Task: estimate the HSE result for Pb3Zr5 in P6_3/mcm, no. 193.
Answer: cell volume per atom 23 Å^3/atom
Measurements on it find a volume of 23.04 Å³/atom (diffraction).

Task: estimate the r²SCAN result for indium monoiodide in Cmcm, no. 63.
Answer: cell volume per atom 38 Å^3/atom
Experimentally, it has a volume of 37.35 Å³/atom (diffraction).

Q: What does revPBE give for marcasite-type chromium diantimonide?
A: The cell volume per atom is 24 Å^3/atom.
Experimentally, it has a volume of 22.59 Å³/atom (diffraction).

Q: What does SCAN give for AlNaGe in P4/nmm, no. 129?
A: The cell volume per atom is 21 Å^3/atom.
Measurements on AlNaGe (P4/nmm) find a volume of 21.46 Å³/atom (diffraction).

Task: estimate the HSE06+D3 result for B1 rubidium fluoride.
Answer: cell volume per atom 22 Å^3/atom
Experiment gives RbF (Fm-3m) a volume of 22.43 Å³/atom (diffraction).

Q: What does r2SCAN, at 300 K with vibrations give for iridium triarsenide in Im-3, no. 204?
A: The cell volume per atom is 19 Å^3/atom.
Experiment gives it a volume of 18.97 Å³/atom (diffraction).

Q: What does BEEF-vdW give for iron(II) orthogermanate in Fd-3m, no. 227?
A: The cell volume per atom is 11 Å^3/atom.
Experiment gives it a volume of 10.63 Å³/atom (diffraction).

Q: What does vdW-DF-cx give for uranium disilicide in I4_1/amd, no. 141?
A: The cell volume per atom is 18 Å^3/atom.
In the lab, USi2 (I41/amd) shows a volume of 18.14 Å³/atom (diffraction).

Q: What does LDA give for full-Heusler VRu2Ge?
A: The cell volume per atom is 13 Å^3/atom.

Task: estimate the PBE0 result for BiRbGeS4 in P2_1/c, no. 14.
Answer: cell volume per atom 29 Å^3/atom
When BiRbGeS4 (P21/c) is measured, the volume is 27.41 Å³/atom (153 K, diffraction).

Q: What does optB88-vdW give for Sn2ZnK2Se6 in P4/ncc, no. 130?
A: The cell volume per atom is 30 Å^3/atom.
In the lab, it shows a volume of 29.55 Å³/atom (293 K, diffraction).

Q: What does BEEF-vdW give for tongbaite (trichromium dicarbide)?
A: The cell volume per atom is 9 Å^3/atom.
Experimentally, it has a volume of 8.98 Å³/atom (diffraction).

Q: What does rVV10 give for Sn3MgCs2Se8 in P2_12_12_1, no. 19?
A: The cell volume per atom is 34 Å^3/atom.
In experiments on it, the volume is 33.29 Å³/atom (293 K, diffraction).

Q: What does AFQMC give for powellite (calcium molybdenum oxide) (geometry optimized with r2SCAN) (remark: in a supercell of 12 atoms, carried to the infinite crystal by the RPA)?
A: The cell volume per atom is 13 Å^3/atom.
Experimentally, it has a volume of 12.99 Å³/atom (298 K, diffraction).

Task: estimate the r2SCAN0 result for In2Na2GeS6 in Cc, no. 9.
Answer: cell volume per atom 26 Å^3/atom
Experimentally, it has a volume of 25.07 Å³/atom (293 K, diffraction).

Q: What does vdW-DF-cx give for La10OSe14 in I41/acd?
A: The cell volume per atom is 26 Å^3/atom.
Experiment gives it a volume of 26.70 Å³/atom (293 K, diffraction).

Q: What does GGA-PBEsol give for KPb2Cl5 in P21/c (remark: it relaxed far from the starting structure)?
A: The cell volume per atom is 27 Å^3/atom.
Measurements on it find a volume of 27.44 Å³/atom (diffraction).

Task: estimate the rev-vdW-DF2 result for GaZr2 in I4/mcm, no. 140.
Answer: cell volume per atom 20 Å^3/atom
Measurements on it find a volume of 20.39 Å³/atom (diffraction).

Q: What does AM05 give for PtAs2 in Pa-3?
A: The cell volume per atom is 18 Å^3/atom.
In the lab, it shows a volume of 17.70 Å³/atom (diffraction).

Q: What does r2SCANh give for ammonium chloride phase III?
A: The cell volume per atom is 9 Å^3/atom.

Q: What does vdW-DF2 give for Pb5S2I6 in C2/m?
A: The cell volume per atom is 41 Å^3/atom.
When Pb5S2I6 (C2/m) is measured, the volume is 35.26 Å³/atom (diffraction).

Q: What does revPBE+D3 give for D8₈ Mn5Si3?
A: The cell volume per atom is 11 Å^3/atom.
As measured, it has a volume of 12.44 Å³/atom (diffraction).

Task: estimate the revPBE result for zinc-blende cadmium(II) telluride in F-43m, no. 216.
Answer: cell volume per atom 37 Å^3/atom
Measurements on CdTe (F-43m) find a volume of 34.01 Å³/atom (diffraction).

Task: estimate the r2SCAN+D3 result for tetragonal BiOBr in P4/nmm.
Answer: cell volume per atom 21 Å^3/atom
In experiments on it, the volume is 20.64 Å³/atom (diffraction).